Task: estimate the r²SCAN result for MgSnAs2 [Pna21].
Answer: electron effective mass 0.10 m₀

Q: What does r2SCAN+D4 give for Rb4CsH5 [R-3m]?
A: The calculated min. direct gap is 3.045 eV.

Task: estimate the WC result for F₆RbTc [Fm3̄m] (ε_biax = +2% in the (110) plane) (remark: without LO-TO splitting).
Answer: maximum zone-center phonon frequency (no LO-TO splitting) 656 cm-1

Task: estimate the r2SCAN+rVV10 result for Pd₆SiY [P4/mmm].
Answer: calculated band-gap energy 0.00 eV

Q: What does B3PW91 give for ordered PbS₀.₅Se₀.₅ [C2/m]?
A: The calculated band-gap energy is 1.20 eV.
In the lab, PbS0.5Se0.5 (alloy, Fm-3m) shows a band gap of 0.33 eV (300 K).

Q: What does rVV10 give for Se₂SnTe₂Ti [P2/m]?
A: The average nearest-neighbor distance at the 6-coordinate Sn site is 2.875 Å.

Task: estimate the r²SCAN result for WNbCN [Pmma].
Answer: D_calc 11.98 g/cm3, average nearest-neighbour interatomic distance 2.163 Å, unit-cell parameter a 5.542 Å, cell length b 2.958 Å, cell parameter along the c axis 5.122 Å and average nearest-neighbor distance at the 6-coordinate W site 2.199 Å

Task: estimate the HISS result for PtSi₂Sr [R3̄m].
Answer: density of states within about 0.2 eV of the Fermi energy 0.238 states/eV per atom and average Fermi velocity 8.570 10⁵ m/s

Q: What does PET-MAD-S 1.6 (machine-learned potential) give for Ag₃AuIn₂Y₂ [P4̄m2]?
A: The ω_max(Γ) of the simulation cell is 167.1 cm-1 and the mixing energy relative to YAg₂In and YAu₂In in the Fm3̄m structure is -6.206 meV atom⁻¹.

Task: estimate the HSE result for lithium triniobate [Cm] (at p = 4 GPa).
Answer: calculated band-gap energy 3.89 eV
In the lab, LiNb3O8 (P21/c) at ambient pressure shows a band gap of 3.76 eV (powder, diffuse reflectance).

Q: What does GGA-PBEsol give for Ag2FeVS4 [Amm2] (on the lattice of Ag2FeSnS4)?
A: The net spin moment is 0.13 μ_B/atom.

Q: What does GGA-PBEsol give for Sr2YAlAg2Se6 [Cm]?
A: The average nearest-neighbor distance at the 6-coordinate Al site is 2.629 Å.

Q: What does GGA-PBEsol give for SeTa₂ [P4/nmm]?
A: The density of states within about 0.2 eV of the Fermi energy is 0.672 states/eV per atom.

Task: estimate the DFT-LDA result for Ba₆GeO₂Sn [Fm3̄m].
Answer: Debye temperature Θ_D from the average sound velocity 238.2 K

Task: estimate the r2SCAN50 result for AuCrS₂ [R3̄m].
Answer: net spin moment 0.00 μ_B/atom

Task: estimate the r2SCANh result for As₂Ba₃N₈O₆P₄ [P1̄] ([001] axis strained uniaxially by +2.4%).
Answer: calculated band-gap energy 5.12 eV